First-principles data

cubic CuZn (space group Fd-3m) by PET-OMat-S (machine-learned potential) → mean atomic volume 13.0 Å³/atom; vs lab value: CuZn (Pm-3m): volume = 12.77 Å³/atom (diffraction)
AlSb (space group F-43m) by PBEsol+SOC → mean atomic volume 29.4 Å³/atom; vs lab value: volume = 28.86 Å³/atom (diffraction)
Mo2NbCN2 (space group I4mm) by DFT-PBE → mean atomic volume 10.9 Å³/atom
9R lithium (space group R-3m) by DFT (LDA) → mean atomic volume 18.8 Å³/atom; vs lab value: volume = 21.06 Å³/atom (20 K, diffraction)
D022 tantalum trialuminide by PBE+rVV10L → mean atomic volume 15.9 Å³/atom; vs lab value: volume = 15.75 Å³/atom (293 K, diffraction)
tetragonal barium tungstate by DFT (LDA) → mean atomic volume 15.9 Å³/atom
tetragonal InBAs2 (space group P-4m2) by PET-OMAD-S (machine-learned potential) → mean atomic volume 20.1 Å³/atom
γ-VH2 (space group Fm-3m) by DFT-PBEsol → mean atomic volume 6.0 Å³/atom; vs lab value: volume = 6.49 Å³/atom (diffraction)
GaAlN2 (space group R-3m) by LAK → mean atomic volume 8.9 Å³/atom
tetragonal aluminum (Al) (space group I4_1/amd) by PW91 → mean atomic volume 19.3 Å³/atom; vs lab value: Al (Fm-3m): volume = 16.60 Å³/atom (diffraction)
wolframite InTaO4 (space group P2/c) by DFT (LDA) → mean atomic volume 11.7 Å³/atom; vs lab value: volume = 11.98 Å³/atom (diffraction)
tetragonal Mo2RhAl5 (space group P4/mmm) by DFT-PBE → mean atomic volume 15.2 Å³/atom